DFT results

Compound	Space group	Case	Method	Result	experiment
CrCoO$_{4}$	Cmcm	biaxially strained by +2.4% in the (010) plane, cell otherwise fixed	GGA-PBE	average nearest-neighbour interatomic distance 1.723 angstrom; shortest center-to-vertex distance in the Cr coordination polyhedron 1.641 angstrom; longest Cr–neighbour distance in the first coordination sphere 1.728 angstrom	-
ordered In$_{0.5}$Ga$_{0.5}$P	P3m1	-	GGA-PBE	electron effective mass 0.06 m_0	In0.5Ga0.5P (alloy, F-43m): electron mass = 0.092 m_e (film, optically detected cyclotron resonance)
Zr$_{3}$Hf$_{4}$C$_{3}$N$_{4}$	I4mm	under uniaxial strain of -1% in the [100] direction	GGA-PBE	D(E) averaged from about 0.4 eV below to about 0.4 eV above E$_{F}$ 0.237 states/eV per atom; E$_{strain}$ 1.661 meV atom⁻¹; uniaxial stress σ (positive in tension) -4.240 GPa	-
Ti$_{2}$MoZrSi$_{4}$	Pmmm	-	GGA-PBEsol	enthalpy of formation -0.5 eV/atom	-